DFT results

Within PET-OMat-S+D3(BJ) (machine-learned potential), Cu2MnSiSe4 [I-42m] is found to have a ΔH_f of -0.31 eV per atom.
Within MACE-MPA-0 (machine-learned potential), Co3PdC [Pm-3m] is found to have a frequency of the lowest Γ-point optical mode (negative values denote imaginary frequencies) of 59.47 cm^-1.
Rb4H2O2BrCl [Pm] was studied in r2SCAN+D3(BJ)-ATM, where its mean clamped-ion dielectric constant equals 2.364 and its n_∞ (orientational average) equals 1.538.
Within LDA+SOC, PbCl4 [C2/c] (at 4.5 GPa) is found to have a frequency of the lowest Γ-point optical mode (negative values denote imaginary frequencies) of 40.77 cm^-1.
LiAuTe [P63mc] was studied in PBEsol+D3(BJ), where its frequency of the lowest Γ-point optical mode (negative values denote imaginary frequencies) equals 29.92 cm^-1.
Within r2SCAN+rVV10, GeSb2S4 [R-3m] is found to have a ΔH_f of -0.29 eV per atom.
K2MoBr6 [R-3] was studied in TM, where its DOS within ~0.2 eV of E_F equals 0.573 states/eV per atom, its degree of spin polarisation around E_F equals 100 % and its maximum local spin moment equals 1.722 μ_B.
CuS [P42/mmc] was studied in HSE06, where its average volume per atom equals 18.2 Å³/atom. Experimentally, CuS (P63/mmc) has a volume of 16.96 Å³/atom (295 K, diffraction).
Within PBEsol, LaTaSi3 [P63/mmc] is found to have a bulk resistivity at room temperature of 46.4 μΩ-cm.
FeNO2F6 [Cmmm] (at 6 GPa) was studied in PBEsol+SOC, where its maximum local spin moment equals 2.242 μ_B and its largest absolute orbital contribution to an atom's magnetic moment equals 0.007 μ_B.
NiAgIn4 [P4/mmm] was studied in PBEsol, where its DOS within ~0.2 eV of E_F equals 0.377 states/eV per atom.
Within TPSS, AlB2-type MgB2 [P6/mmm] (+3% uniaxial strain along [11-20]) is found to have a computed energy gap of 0.00 eV. As measured, unstrained MgB2 (P6/mmm) has a band gap of 0 eV (a metal, no gap).
Within r2SCAN, Zr3N2 [R-3c] is found to have a bulk resistivity at room temperature of 44.4 μΩ-cm.
Ta2W2Cu [C2/m] (on the lattice of Ta2W2Mo) was studied in PET-MAD-S 1.6 (machine-learned potential) (remark: without LO-TO splitting), where its top zone-centre optical mode equals 175 cm^-1.
Sr2Cr2OTe2F2 [I4/mmm] (at 12 GPa) was studied in PBEsol, where its DOS within ~0.2 eV of E_F equals 0.430 states/eV per atom, its degree of spin polarisation around E_F equals 26.50 % and its maximum local spin moment equals 1.714 μ_B.
Within M06-SX, CsPdBr3 [C2/m] (+4.5% biaxial strain in the (100) plane, other dimensions held) is found to have a computed minimum direct band gap of 3.206 eV.
Within LDA, ZnCN2 [R-3m] (remark: without LO-TO splitting) is found to have a top zone-centre optical mode of 2100 cm^-1.
Within RPA@r2SCAN, B3GaN4 [P3m1] is found to have a ΔH_f of -0.77 eV per atom.
Within r2SCAN, KTe [Pbam] is found to have a G_Hill of 9.59 GPa, a polycrystalline Young's modulus (Hill) of 24.09 GPa, a polycrystalline Poisson's ratio ν (Hill average) of 0.256, a polycrystalline longitudinal sound velocity of 2.761 km/s and a transverse acoustic velocity v_T in polycrystalline form of 1.581 km/s.
Within HSE06, Pb2CuS3 [Immm] is found to have a frequency of the lowest Γ-point optical mode (negative values denote imaginary frequencies) of -38.75 cm^-1.
Within r2SCAN, KNaGe2H6 [Pm] is found to have an orientationally averaged effective hole mass (harmonic average) of 1.017 m0 and a highest Γ-point phonon frequency of the simulation cell of 1828 cm^-1.
ZnO2 [Pa-3] was studied in DD-r2SCANH (remark: doubtful: the k-points may have missed a band edge, or a crossing of bands), where its computed energy gap equals 5.79 eV. In the lab, ZnO2 (Pa-3) shows a band gap of 4.5 eV (nanostructure, optical measurement).
Within vdW-DF-cx, quaternary Heusler VFeCoSi is found to have an average volume per atom of 11.0 Å³/atom.
Within PET-OMat-S (machine-learned potential), RbLiCl2 [P4/nmm] (remark: without LO-TO splitting) is found to have a top zone-centre optical mode of 372 cm^-1.